Calculated properties

cesium mercury arsenide (CsHg$_4$As$_3$) [P4/mmm] by PET-OMat-S (machine-learned potential) -> mean atomic volume 29.5 A^3/atom
luzonite-type Ga$_{0.75}$In$_{0.25}$As by PET-OMAD-S (machine-learned potential) -> ΔE$_f$ -0.27 eV per atom
spinel CdCr2S4 [Fd-3m] by PBE0 -> net spin moment 0.86 μ_B/atom [lab value: saturation moment per atom = 0.8571 μB]
AlSb [F-43m], +1% biaxial strain in the (111) plane by DFT-PBEsol -> lowest zone-centre optic mode frequency (negative when imaginary) 305.8 cm-1
HfWCN [P3m1] by SevenNet-l3i5 (machine-learned potential) -> K$_0$ 313 GPa
4H-ZnS, initial symmetry P63mc, configuration 2 by DFT-PBEsol -> total energy with respect to the P63mc structure (form 1) 0.22 meV/atom
Nb5N6 [P63/mcm], +3.6% uniaxial strain along [11-20], other dimensions held by DFT-PBEsol -> computed VBM–CBM gap 0.00 eV
PbSi$_3$C$_2$Ge$_2$ [P3m1] by DFT-PBEsol -> crystal density 5.957 g/cc, ⟨d$_{NN}$⟩ 2.180 angstrom, lattice parameter along the a axis 3.169 angstrom, length of lattice vector c 14.77 angstrom, avg. NN distance at the Pb site (10 neighbors) 3.171 angstrom